Computed values

Compound & Space group & System & expt. & Method & Volume [Å³ per atom] \\
\hline
Ga5P3As2 & R3m & - & - & MACE-MPA-0 (machine-learned potential) & 21.9 \\
Al$_{5}$As$_{2}$N$_{2}$P & R3m & -1.6% uniaxial strain along [0001] & - & PBE & 17.3 \\
zinc tin antimonide & I$\bar{4}$2d & at 1 GPa & - & PBEsol & 30.5 \\
ordered Sn$_{0.25}$Ge$_{0.75}$Se$_{0.5}$Te$_{0.5}$ & C2/m & - & - & PBE & 26.5 \\
GaO$_{6}$Sc$_{3}$ & Cm & - & - & PBEsol & 11.5 \\
AuO$_{6}$Sr$_{3}$V & R$\bar{3}$c & - & - & PBE+U & 14.5 \\
B2 TiNi & Pm-3m & at 9 GPa & TiNi (P21/m) at ambient pressure: volume 13.64 Å³/atom (diffraction) & PET-MAD-S 1.6 (machine-learned potential) & 12.6 \\
half-Heusler AuScSn & - & - & volume 22.04 Å³/atom (diffraction) & r2SCAN & 22.5 \\
ferberite (iron tungstate) & P2/c & -0.8% uniaxial strain along [001] & unstrained FeWO4 (P2/c): volume 11.13 Å³/atom (diffraction) & PBE & 11.2 \\
Cd$_{2}$Y & P6/mmm & +3% biaxial strain in the (11-20) plane & unstrained Cd2Y (P-3m1): volume 24.09 Å³/atom (diffraction) & PET-MAD-S 1.6 (machine-learned potential) & 25.1 \\
SnSi4C5 & Imm2 & +0.5% biaxial strain in the (001) plane & - & PBEsol & 11.4 \\
HgBiO2 & P4mm & - & - & PET-MAD-S 1.6 (machine-learned potential) & 18.5 \\
B$_{4}$Fe$_{3}$Ni & Imm2 & -2% uniaxial strain along [001] & - & PBEsol & 7.7 \\
tin dioxide & P6$_{4}$22 & - & SnO2 (P42/mnm): volume 11.91 Å³/atom (diffraction) & PBEsol & 22.5 \\
MoNb & Cmmm & - & - & LDA & 16.0 \\
Mg4VN4 & P-43m & - & - & PBEsol & 12.1 \\